With r²SCAN, we obtain for La2W3O12 (C2/c) a calculated least direct gap with spin-orbit coupling of 4.33 eV.
With r²SCAN, we obtain for Sr2Bi2O7 (Imma) a calculated least direct gap with spin-orbit coupling of 1.06 eV.
Calculations on PbHI3 (P-1) with r2SCAN+rVV10 yield a calculated least direct gap with spin-orbit coupling of 1.91 eV.
With r2SCAN+rVV10, we obtain for Tl2PdI4Br2 (C2/m) a calculated least direct gap with spin-orbit coupling of 0.25 eV.
In the lab, Hg0.25Cd0.75Te (alloy, F-43m) shows an optical gap of 1.15 eV (film, electrodeposited as x = 0.72, annealed at 300 C with Hg loss, optical absorption). Calculations on ordered Hg0.25Cd0.75Te (I-42m) with r2SCAN+rVV10 yield a calculated least direct gap with spin-orbit coupling of 0.49 eV.
Calculations on BiCO3 (R-3m) with r2SCAN+rVV10 yield a calculated least direct gap with spin-orbit coupling of 1.77 eV.
When ZnTe (F-43m) is measured, the band gap is 2.26 eV (bulk). With r2SCAN+rVV10, we obtain for zinc telluride (ZnTe) a calculated least direct gap with spin-orbit coupling of 1.56 eV.
With r2SCAN+rVV10, we obtain for Pb5Sb2S8 (P-3m1) a calculated least direct gap with spin-orbit coupling of 0.42 eV.
Calculations on BaSbSe2F (P-1) with r2SCAN+rVV10 yield a calculated least direct gap with spin-orbit coupling of 1.59 eV.
With r2SCAN+rVV10, we obtain for iodine trichloride (ICl3) (P21/c) a calculated least direct gap with spin-orbit coupling of 2.17 eV.
In the lab, HfSe1.5S0.5 (alloy, P-3m1) shows a band gap of 1.35 eV (300 K, optical absorption edge). With r2SCAN+rVV10, we obtain for ordered HfSe1.5S0.5 (P-3m1) a calculated least direct gap with spin-orbit coupling of 0.81 eV.
Calculations on Sb2P4O13 (C2/c) with r2SCAN+rVV10 yield a calculated least direct gap with spin-orbit coupling of 5.03 eV.
With r²SCAN, we obtain for Mg6SnO8 (Fm-3m) a calculated least direct gap with spin-orbit coupling of 4.66 eV.
In experiments on PbO (P4/nmm), the smallest direct gap is 2.84 eV (300 K, optical absorption). With r2SCAN+rVV10, we obtain for α-PbO (P4/nmm) a calculated least direct gap with spin-orbit coupling of 2.55 eV.
When Ba2WO5 (Pnma) is measured, the band gap is 3.9 eV (powder, UV-vis diffuse reflectance). With r²SCAN, we obtain for Ba2WO5 (Pnma) a calculated least direct gap with spin-orbit coupling of 3.29 eV.
Calculations on BiInSn2S5 (Cmc21) with r2SCAN+rVV10 yield a calculated least direct gap with spin-orbit coupling of 1.04 eV.
With r2SCAN+rVV10, we obtain for In2GaPaBr8 (P2/m) a calculated least direct gap with spin-orbit coupling of 0.47 eV.
With r2SCAN+rVV10, we obtain for Pd2PtI6 (C2/m) a calculated least direct gap with spin-orbit coupling of 0.86 eV.
With r2SCAN+rVV10, we obtain for RbAgBi2Br8 (P-1) a calculated least direct gap with spin-orbit coupling of 1.14 eV.
With r²SCAN, we obtain for Ba3Ir(CN)3 (P63/m) a calculated least direct gap with spin-orbit coupling of 1.27 eV.
With r²SCAN, we obtain for Bi7Nb3O18 (P1) a calculated least direct gap with spin-orbit coupling of 2.50 eV.
With r²SCAN, we obtain for Sn5O2(PO4)2 (P-1) a calculated least direct gap with spin-orbit coupling of 3.01 eV.
Calculations on Mg3TeSe2 (Cc) with r2SCAN+rVV10 yield a calculated least direct gap with spin-orbit coupling of 2.82 eV.
With r2SCAN+rVV10, we obtain for GaAlTeS (P3m1) a calculated least direct gap with spin-orbit coupling of 1.03 eV.
With r2SCAN+rVV10, we obtain for Cd3SnBr8 (R-3m) a calculated least direct gap with spin-orbit coupling of 3.14 eV.